Simulation summary

Fe2Ni [P-3m1] by PBEsol → density of states within about 0.2 eV of the Fermi level 1.063 states/eV per atom, mean Fermi velocity 2.814 10⁵ m/s, spin polarisation near the Fermi level -34.43 %, largest spin moment on one atom 2.444 μB, energy relative to the Cmme structure 42.13 meV/atom
CSiW2 [R-3m], at the lattice parameters of Ta2CSi by PBEsol → density of states within about 0.2 eV of the Fermi level 0.723 states/eV per atom, mean Fermi velocity 3.940 10⁵ m/s
BiLi2NbO6 [P4/m] by PBE → density of states within about 0.2 eV of the Fermi level 0.018 states/eV per atom
Co2NiSi6 [P-3m1] by rev-vdW-DF2 → density of states within about 0.2 eV of the Fermi level 0.236 states/eV per atom
NiIn2 [Fm-3m] by LAK → density of states within about 0.2 eV of the Fermi level 0.461 states/eV per atom, mean Fermi velocity 9.550 10⁵ m/s
Ba2NbO6Pb [P4/mmm] by PBEsol → density of states within about 0.2 eV of the Fermi level 0.061 states/eV per atom
Mo2N4WZr [P-3m1], +2.4% biaxial strain parallel to (0001), zero out-of-plane strain by PBE → density of states within about 0.2 eV of the Fermi level 0.427 states/eV per atom, energy relative to the unstrained cell 24.37 meV/atom, mean in-plane stress, positive in tension 15.04 GPa
CoNi [R-3m] by BLYP → density of states within about 0.2 eV of the Fermi level 1.051 states/eV per atom, mean Fermi velocity 3.526 10⁵ m/s, spin polarisation near the Fermi level -71.40 %, largest spin moment on one atom 1.578 μB [experiment: CoNi (alloy, Fm-3m): ordered moment 1.8 μB (for Co, neutron diffuse scattering)]